When ordered CuIn0.5Al0.5O2 (space group C2/m) is calculated with PBEsol, the calculated direct gap E_g,dir is 1.147 eV.
When As1 Cu1 Ga2 S1 Se1 (space group C222_1) is calculated with MVS, the conduction-band effective mass is 0.17 mₑ.
When LaPt4Al3 (space group R-3m) (+0.75% biaxial strain in the (11-20) plane) is calculated with r2SCAN+SOC, the density of states within about 0.2 eV of the Fermi energy is 0.257 states/eV per atom.
When O2 S3 Sb2 Sr2 (space group C2/m) (under biaxial strain of +1.2% in the (001) plane) is calculated with HSE06, the calculated bandgap energy is 1.61 eV. In the lab, unstrained O2 S3 Sb2 Sr2 (P21/c) shows a band gap of 2.44 eV (powder, diffuse reflectance).
We ran HSE06 on Cu1 Ta3 (space group P4/mmm) and found that its Debye temperature from elastic constants is 264.9 K.
We ran r2SCAN on 3R-copper indium oxide and found that its atomic volume is 13.8 Å³ per atom. When it is measured, the volume is 13.60 Å³/atom (diffraction).
When In1 N3 Sc1 Y1 (space group P2/m) is calculated with PBEsol, the Voigt–Reuss–Hill shear modulus is 108.2 GPa, the polycrystalline Young's modulus (Hill) is 271.5 GPa, the Poisson's ratio ν_H in the Hill approximation is 0.255, the longitudinal wave speed c_L in a polycrystal is 7.201 km/s and the transverse acoustic velocity v_T in polycrystalline form is 4.133 km/s.
We ran HSEsol on ScVO4 (space group P2/c) (at 3 GPa) and found that its calculated bandgap energy is 3.33 eV. Experiment gives ScVO4 (I41/amd) at ambient pressure an optical gap of 3.49 eV (77 K, lowest band of the luminescence excitation spectrum).
We ran LDA on Br1 Ge1 I1 (space group C2/m) (remark: without LO-TO splitting) and found that its highest Γ-point phonon frequency is 192 cm⁻¹.
When Pb3 S2 Se2 Zn1 (space group R3m) is calculated with PBEsol (remark: without LO-TO splitting), the highest Γ-point phonon frequency is 233 cm⁻¹.
When ordered Ga0.4Al0.6P0.6Sb0.4 (space group R3m) is calculated with r2SCAN (remark: without LO-TO splitting), the highest Γ-point phonon frequency is 440 cm⁻¹.
When F6 Ni1 Sc1 (space group R-3) (external pressure of 1.5 GPa) is calculated with PBEsol, the net magnetization is 0.12 μB/atom.